Computed values

1. Co3Ni3N2 (P321, no. 150), (1,1) superlattice: DFT-PBE near-Fermi-level density of states (DOS, window half-width ≈ 0.4 eV) 0.995 states/eV per atom, DOS spin polarization near EF -27.53 %, maximum spin magnetic moment on a single atom 0.688 μ_B
2. GaSb, 2D sheet, bilayer, 180° twist, Sb on top of Sb: r²SCAN+D3(BJ) electron work function 4.45 eV
3. ordered Mg0.5Zn0.5Se (Pmc21, no. 26), (3,3) superlattice: PET-OMat-S (machine-learned potential) atomic volume 25.3 A^3/atom
4. rutile TiO2: DFT-r2SCAN (remark: doubtful: it includes the strain energy of another functional's geometry) formation energy per atom -3.32 eV per atom [measured: formation enthalpy -944 kJ/mol (rutile, 298 K)]
5. Ti4Al2CN (P-3m1, no. 164), (1,1) superlattice: DFT (LDA) near-Fermi-level density of states (DOS, window half-width ≈ 0.4 eV) 0.442 states/eV per atom
6. ordered In0.5Ga0.5Se0.5Te0.5, 2D sheet, bilayer, 180° twist, Se on top of Te: DFT (LDA) (remark: doubtful) valence band maximum below the vacuum level 4.96 eV
7. ordered Zr0.5Ti0.5Si0.5Ge0.5 (Pm, no. 6): revTPSS calculated E_gap 0.00 eV
8. ordered KCl0.5I0.5 (R-3m, no. 166): DFT-PBE formation energy per atom -1.79 eV per atom
9. cubic SrTiO3 (Pm-3m, no. 221): DFT-PBEsol atomic volume 11.8 A^3/atom [measured: volume 11.91 Å³/atom (diffraction)]
10. MnFe2Co (Pmmm, no. 47): DFT (LDA) magnetization M 2.02 μ_B/atom
11. Au2Bi2PNCl2 (R3m, no. 160), (2,2) superlattice: vdW-DF-cx (remark: doubtful: it includes the strain energy of another functional's geometry) formation energy per atom 0.22 eV per atom
12. VNbO4 (I-4m2, no. 119): DFT-PBE (remark: doubtful: it includes the strain energy of another functional's geometry) formation energy per atom -2.43 eV per atom
13. ordered Sn0.5Ge0.5Te0.25S0.25Se0.5 (Pm, no. 6), (1,1) superlattice: MS2 electron effective mass 0.23 mₑ
14. ordered In0.5Ga0.5Te, 2D sheet, bilayer, parallel stacking, Te above a hollow site: HSE06@PBE calculated lowest direct band-gap energy E_dir 1.443 eV
15. PtSeTe, 2D sheet, bilayer, 180° twist, Te on top of Te: PBE+D3(BJ) binding energy per unit area between the two layers 0.579 J/m²
16. SrPdPt (P-4m2, no. 115), (2,2) superlattice: DFT-PBE near-Fermi-level density of states (DOS, window half-width ≈ 0.4 eV) 0.537 states/eV per atom
17. ordered Na0.5Li0.5Ta0.5Nb0.5O3 (R3, no. 146), (1,1) superlattice: SevenNet-0 (machine-learned potential) atomic volume 11.8 A^3/atom
18. AlInMnNi (P4/mmm), 2 + 2 superlattice: DFT-PBE near-Fermi-level density of states (DOS, window half-width ≈ 0.4 eV) 0.557 states/eV per atom, DOS spin polarization near EF -5.55 %, maximum spin magnetic moment on a single atom 2.717 μ_B
19. LiBiO3 (R-3c): DFT-PBE (remark: doubtful) mh* (harmonic average over directions) 3.103 mₑ
20. WSSe, 2D sheet, bilayer, parallel stacking, S above a hollow site: DFT-PBE (remark: doubtful) valence band maximum below the vacuum level 4.19 eV
21. InAlNSb (P3m1, no. 156): DFT-r2SCAN near-Fermi-level density of states (DOS, window half-width ≈ 0.4 eV) 0.198 states/eV per atom
22. HfZrSeSTe2 (Pm), 2 + 2 superlattice: PBE+D3(BJ) average distance from Se to its 3 nearest neighbors 2.660 angstrom, average distance from S to its 3 nearest neighbors 2.540 angstrom
23. TaS2, sheet, two layers, turned 180°, S over S: DFT-r2SCAN electron work function 5.17 eV
24. Sb2Se3, 2D sheet, double layer, interlayer rotation 180°, Se over a subsurface Se site: r²SCAN+D3(BJ) electron affinity (EA) 4.77 eV